With DD-r2SCANH with spin-orbit coupling, we obtain for CaI₅La (space group Cmcm) a calculated band gap of 3.49 eV.
With HSE, we obtain for MgS₂Zn (space group P4̄m2) a calculated band gap of 3.81 eV.
Calculations on Aurivillius-phase barium bismuth tantalate (space group I4/mmm) with r²SCAN yield a calculated band gap of 2.62 eV.
With r2SCAN+rVV10, we obtain for As₇In₈Sb (space group F4̄3m) a calculated band gap of 0.00 eV.
Calculations on BiF₄K (space group P4/mmm) with G0W0 with spin-orbit coupling yield a calculated band gap of 5.98 eV.
With r²SCAN, we obtain for As₂MnNi₇ (space group I4/mmm) a calculated band gap of 0.00 eV.
With HSE, we obtain for LiNb₂O₅ (space group Cmcm) a calculated band gap of 0.00 eV.
Calculations on BaZr(BO₃)₂ (barium zirconium borate) (space group R3̄) with evGW0 yield a calculated band gap of 7.53 eV.
With r²SCAN, we obtain for NbO₆Ti₂ (space group P3̄1m) a calculated band gap of 0.00 eV.
With HSE, we obtain for Sr2LuBiO6 (space group P21/c) a calculated band gap of 3.60 eV.
With HSE, we obtain for Ba₂O₆PaY (space group Fm3̄m) a calculated band gap of 5.54 eV.
Measurements on ZnAs (Pbca) find a band gap of 0.9 eV (diffuse reflectance). Calculations on CdSb-type zinc monoarsenide with HSE yield a calculated band gap of 0.90 eV.
With HSE, we obtain for La₂O₂Se (lanthanum oxyselenide) (space group P3̄m1) a calculated band gap of 3.40 eV.
When MgSiAs2 (I-42d) is measured, the band gap is 1.83 eV. With HSE, we obtain for chalcopyrite magnesium silicon arsenide a calculated band gap of 1.81 eV.
With HSE, we obtain for Ge3Te2Se (space group P-3m1) a calculated band gap of 0.42 eV.
With HSE, we obtain for Ge₇SnTe₈ (space group R3m) a calculated band gap of 0.55 eV.
Calculations on Be2Ge2AsP3 (space group C2) with G0W0 with spin-orbit coupling yield a calculated band gap of 1.66 eV.
In the lab, As2Ca2Cd (Cm) shows a band gap of 1.0 eV (UV/vis absorption). Calculations on As₂Ca₂Cd (space group Cm) with HSE yield a calculated band gap of 1.38 eV.
In the lab, Ni3Sn (P63/mmc) shows a band gap of 0 eV (a metal, no gap). With r²SCAN, we obtain for Ni₃Sn (space group P6₃/mmc) a calculated band gap of 0.00 eV.
Measurements on ZnSnP2 (I-42d) find a band gap of 1.45 eV (chalcopyrite, 300 K, direct, undoped). With r²SCAN, we obtain for chalcopyrite ZnSnP2 (space group I-42d) a calculated band gap of 1.25 eV.
When In2Ge2O7 (C2/m) is measured, the band gap is 4.43 eV. With HSE06 with spin-orbit coupling, we obtain for In2Ge2O7 (space group Fd-3m) a calculated band gap of 3.09 eV.
Calculations on CuGa₃P₂Te₂ (space group P4̄m2) with DD-r2SCANH with spin-orbit coupling yield a calculated band gap of 0.92 eV.
Calculations on Ta5Si3N (space group P63/mcm) with r²SCAN yield a calculated band gap of 0.00 eV.
With r²SCAN, we obtain for AuCu₅ (space group Cmmm) a calculated band gap of 0.00 eV.